Computed values

- rocksalt indium mononitride (Fm-3m): PET-MAD-S 1.6 (machine-learned potential) volume 13 Å³/atom [experiment: InN (P63mc): volume 15.39 Å³/atom (diffraction)]
- Al2Mo (P4/mmm), -0.75% equibiaxial strain in (001): EAM (force field) volume 22 Å³/atom
- SnSiO4 (P-421m): rigid-ion Morse (force field) volume 10 Å³/atom
- C2SnTi (R-3m), P = 1.5 GPa: DFT-PBE volume 12 Å³/atom
- C2Ge2PbSi3 (Cmm2), ε_[001] = -2%, uniaxial: DFT-r2SCAN volume 17 Å³/atom
- La3Sc (Imm2): MACE-MPA-0 (machine-learned potential) volume 34 Å³/atom
- Ge4LaLiZn4 (P4mm): SevenNet-0 (machine-learned potential) volume 20 Å³/atom
- InGaAs2 (Cm), -1.2% uniaxial strain along [100]: DFT-PBE volume 27 Å³/atom
- CN5Nb3Ta3 (P4mm): DFT-PBEsol volume 11 Å³/atom
- O4TiV (Cmmm): DFT-PBE volume 10 Å³/atom
- HfZrTi2O8 (P-4m2), -2.4% biaxial strain in the (110) plane: DFT-r2SCAN volume 13 Å³/atom
- O4PbSi (I-4): DFT-PBE volume 19 Å³/atom
- Br4GeMg4 (P-43m): DFT-PBE volume 31 Å³/atom
- ordered W0.125Mo0.875N (Cm), P = 3 GPa: MACE-MPA-0 (machine-learned potential) (remark: doubtful) volume 10 Å³/atom
- cubic MgO6Pb2Te, -0.75% equibiaxial strain in (001): DFT-PBEsol volume 13 Å³/atom [experiment: unstrained MgO6Pb2Te (Fm-3m): volume 12.72 Å³/atom (diffraction)]
- Cu3Ni3Sn2 (Pm): MACE-MPA-0 (machine-learned potential) volume 14 Å³/atom